As measured, YAg (Pm-3m) has a bulk modulus of 70.1 GPa (single crystal, from measured single-crystal elastic constants). When B2 YAg is calculated with r²SCAN, the bulk modulus is 73 GPa. We ran r²SCAN on FeRh2Cu (Fm-3m) and found that its bulk modulus is 212 GPa. When Gd24Ga8O47 (Pm) is calculated with r²SCAN, the bulk modulus is 140 GPa. We ran GGA-PBEsol on LaSi (Cmcm) and found that its bulk modulus is 71 GPa. We ran r²SCAN on Cs12Ag5BiCuTa5Te24 (F222) and found that its bulk modulus is 12 GPa. When Ca4Cd2As2Te3 (P-3m1) is calculated with r²SCAN+rVV10, the bulk modulus is 48 GPa. When K2Pb2Ti2O7 (P-3) is calculated with r²SCAN, the bulk modulus is 38 GPa. We ran r²SCAN+rVV10 on GdSb17As6TeS35 (P1) and found that its bulk modulus is 27 GPa. When OsRh2Pt (I4/mmm) is calculated with r²SCAN, the bulk modulus is 321 GPa. When Fe2CrO4 (P4122) is calculated with r²SCAN+U, the bulk modulus is 185 GPa. We ran r²SCAN on LiSrCaZnPN4 (P21) and found that its bulk modulus is 82 GPa. We ran r²SCAN+U+rVV10 on black dioptase (CuSiO3) (R-3) and found that its bulk modulus is 89 GPa. We ran r²SCAN on AgCu2O4 (P2_1/c) and found that its bulk modulus is 68 GPa. When VNi12Si3 (Im-3m) is calculated with GGA-PBEsol, the bulk modulus is 241 GPa. We ran r²SCAN on Ti2TaW2C5 (P63/mmc) and found that its bulk modulus is 330 GPa. We ran r²SCAN+rVV10 on Nd3AlBr3 (Pm-3m) and found that its bulk modulus is 50 GPa. When GaSbO4 (I4_1md) is calculated with r²SCAN+rVV10, the bulk modulus is 220 GPa. When Sc6AsSe5 (C2/m) is calculated with r²SCAN+rVV10, the bulk modulus is 88 GPa. We ran r²SCAN on Pd20Sb7 (R-3) and found that its bulk modulus is 153 GPa. We ran r²SCAN on Li2Mg2Hf3N6 (R-3m) and found that its bulk modulus is 174 GPa. We ran r²SCAN+rVV10 on BaCuN (P4_2/mmc) and found that its bulk modulus is 83 GPa. We ran r²SCAN on ZrMnAl (Imma) and found that its bulk modulus is 90 GPa. When NiPb2Bi2 (P4bm) is calculated with r²SCAN, the bulk modulus is 48 GPa. When Ga2HfSe2S2 (R3m) is calculated with r²SCAN, the bulk modulus is 25 GPa.